1. SnSiSe₄ [C2, monoclinic]: RPBE mean electron effective mass 0.43 electron masses
2. gamma-gallium monoselenide, +1.5% biaxial strain parallel to (0001), zero out-of-plane strain: rVV10 energy relative to the unstrained cell 3.783 meV/atom, mean in-plane stress, positive in tension 1.522 GPa
3. α-Zr [P63/mmc], -1.5% biaxial strain in the (10-10) plane: PET-OMat-S (machine-learned potential) (remark: without LO-TO splitting) highest zone-center phonon frequency 153 cm⁻¹
4. caesium metaarsenite [P6₃/mmc, hexagonal]: MACE-MPA-0 (machine-learned potential) (remark: without LO-TO splitting) highest zone-center phonon frequency 345 cm⁻¹
5. GeSiO4 [P21/c], -2.4% biaxial strain in the (010) plane: DFT (LDA) computed smallest direct gap 2.941 eV
6. cadmium diiodide, sheet, +2% in-plane biaxial strain: DFT-r2SCAN ionization potential 6.82 eV
7. BiTeF [P63mc]: DFT-PBEsol hole mass (harmonic mean over directions) 0.404 m_e
8. YNb [P-6m2]: DFT-PBEsol elastic constant C13 60.16 GPa, elastic constant C33 174.9 GPa, elastic constant C44 21.92 GPa, Poisson's ratio (Hill average) 0.387, longitudinal speed of sound in a polycrystal 4.154 km/s, transverse speed of sound in a polycrystal 1.781 km/s
9. hafnium silicon telluride [P4/nmm, tetragonal], -1.5% uniaxial deformation along [110]: PBE+D3(BJ) volume 20.9 Å³ per atom [lab value: unstrained HfSiTe (P4/nmm): volume 21.84 Å³/atom (diffraction)]
10. Sr₂FeO₃Cl [P4/nmm, tetragonal], AFM, alternating (100) planes: DFT-PBEsol largest spin moment on one atom 3.496 μB, energy relative to the ferromagnetic start 0.99 meV per Fe atom [lab value: Sr2FeO3Cl (P4/nmm): ordered moment 3.93 μB (for Fe, at 4 K, by neutron diffraction, on a powder)]
11. TaRu₂Ag [Fm3̄m, cubic]: DFT-PBE volume 15.7 Å³ per atom
12. Rb5CuSe3 [P-62m], +3% biaxial strain in the (11-20) plane: DFT-PBE lattice constant a 9.256 Å, lattice constant c 5.345 Å, density 3.136 g/cm³, mean distance to the nearest neighbour 3.012 Å, shortest distance from Rb to its first shell of neighbours 3.349 Å, longest distance from Rb to its first shell of neighbours 3.633 Å